DFT results

optB86b-vdW run on Ta2Se5 (Cmmm) finished: formation enthalpy = -0.3 eV per atom
r²SCAN+D3(BJ) run on HfZrTiTeO5 (P1) finished: formation enthalpy = -3.0 eV per atom
MS2 run on tetragonal YAg2 (I4/mmm) (remark: doubtful: it includes the strain energy of another functional's geometry) finished: formation enthalpy = -0.3 eV per atom; vs expt.: formation enthalpy -79.8 kJ/mol (high-temperature direct synthesis calorimetry)
LDA run on cubic WRu2Cu (Fm-3m) finished: formation enthalpy = 0.1 eV per atom
PBEsol run on trigonal KCu3S2 (P-3m1) finished: formation enthalpy = -0.5 eV per atom
LDA run on orthorhombic Mo2PtRh (Pmm2) finished: formation enthalpy = -0.3 eV per atom
vdW-DF-cx run on rhombohedral vanadium diboride (VB2) (R-3m) (remark: doubtful: it includes the strain energy of another functional's geometry) finished: formation enthalpy = -0.7 eV per atom; vs expt.: VB2 (P6/mmm): formation enthalpy -48.7 kcal/mol (298 K)
HSE06 run on monoclinic Ag2CdGeSeTe3 (Cm) finished: formation enthalpy = -0.3 eV per atom
AM05 run on rhombohedral CdZn3Sn2O8 (R-3m) (remark: doubtful: it includes the strain energy of another functional's geometry) finished: formation enthalpy = -1.3 eV per atom
r2SCAN run on tetragonal LiZn2ScSe4 (I-42m) finished: formation enthalpy = -1.2 eV per atom
RPA@r²SCAN run on tetragonal CrMnAl (I4mm) finished: formation enthalpy = -0.2 eV per atom
PBEsol run on trigonal Co4S3OCl4 (P3m1) (remark: doubtful: it includes the strain energy of another functional's geometry) finished: formation enthalpy = -0.6 eV per atom
PET-OMAD-S (machine-learned potential) run on orthorhombic LaZnInGa2 (Imm2) finished: formation enthalpy = -0.4 eV per atom
MS1 run on trigonal SrAg2Se2 (P-3m1) finished: formation enthalpy = -0.9 eV per atom
mBEEF run on AgAl4Si (I41/amd) (remark: doubtful: it includes the strain energy of another functional's geometry) finished: formation enthalpy = 0.0 eV per atom
r2SCAN run on SrGa4 (I4/mmm) finished: formation enthalpy = -0.5 eV per atom
PBEsol run on cubic Ti3Ge (Pm-3m) finished: formation enthalpy = -0.4 eV per atom
MS0 run on tetragonal TiNbMoSi (P4mm) finished: formation enthalpy = -0.3 eV per atom
TPSS run on orthorhombic Ag2InSn3 (Fmm2) (remark: doubtful: it includes the strain energy of another functional's geometry) finished: formation enthalpy = 0.0 eV per atom
vdW-DF2 run on orthorhombic CuGe2Bi3 (Imm2) finished: formation enthalpy = 0.1 eV per atom
HSE06 run on orthorhombic LaSeCl (Pnma) finished: formation enthalpy = -2.4 eV per atom
HSE06 run on PtZnGe4N4 (P42/mcm) finished: formation enthalpy = 1.0 eV per atom
r2SCAN run on orthorhombic Rb2TaNbO6 (Imm2) finished: formation enthalpy = -2.8 eV per atom
PET-MAD-S 1.6 (machine-learned potential) run on orthorhombic Pb3SnS2Se2 (Cmmm) finished: formation enthalpy = -0.6 eV per atom
r2SCAN run on tetragonal Zn2Cd3Te5 (I-4m2) finished: formation enthalpy = -0.6 eV per atom
MACE-MPA-0 (machine-learned potential) run on ZrSbSe (Immm) finished: formation enthalpy = -0.9 eV per atom
PBEsol run on hexagonal CaHfCu4Al2 (P-6m2) finished: formation enthalpy = -0.3 eV per atom
LDA run on monoclinic Sc2Ti2O7 (C2/m) finished: formation enthalpy = -3.6 eV per atom
HSE06 run on tetragonal BaRh2GeP (I4mm) finished: formation enthalpy = -1.1 eV per atom
GAM run on cubic TiIr2In (Fm-3m) finished: formation enthalpy = -0.4 eV per atom
rMS-RPBEl run on tetragonal CaZrSb (P4/nmm) (remark: doubtful: it includes the strain energy of another functional's geometry) finished: formation enthalpy = -0.8 eV per atom
r2SCAN run on rhombohedral Ba2ZnSi (R3m) finished: formation enthalpy = -0.4 eV per atom